compound, symmetry, system, expt., functional, result
CdI2-type HfSe2, -, -, "smallest direct gap 2.02 eV (1T, reflectivity)", optB86b-vdW, theoretical lowest direct bandgap 1.401 eV
Y2In2GaN5, R-3m, -, -, TASK, direction-averaged hole mass mh (harmonic mean) 0.683 m_0
WTaMo4, Cmmm, -, -, r2SCAN, E_form -0.10 eV/atom
NiCuTe, F-43m, -2% biaxial strain in the (001) plane, -, PBEsol+DMFT, theoretical band gap 0.00 eV